Calculations on YScAl2N4 in P2/m with GW (G0W0@r2SCAN) yield a calculated E_g^dir of 1.643 eV.
Calculations on B₅P₃AsSb in R3m with LDA yield a calculated E_g^dir of 1.705 eV.
Calculations on BeMgZn₂S₄ in P4̄2m with DD-r2SCANH yield a calculated E_g^dir of 4.867 eV.
With MGGAC, we obtain for YAlO₃ in R3̄c (under biaxial strain of -1.2% in the (0001) plane) a calculated E_g^dir of 6.145 eV.
With rev-vdW-DF2, we obtain for LaScO₃ in R3̄ a calculated E_g^dir of 4.124 eV. In the lab, LaScO3 (Pnma) shows a band gap of 6.0 eV (onset of optical conductivity).
With r2SCAN, we obtain for Cs₃VO₄ in Imm2 a calculated E_g^dir of 4.221 eV.
With HSE06, we obtain for Li₂LuBiTe₄ in P2/m a calculated E_g^dir of 2.041 eV and a m_h* (harmonic average over directions) of 0.274 m_e.
With TASK, we obtain for MgCu₂GeTe₄ in I4̄2m (under biaxial strain of +1.5% in the (001) plane) a calculated E_g^dir of 0.664 eV.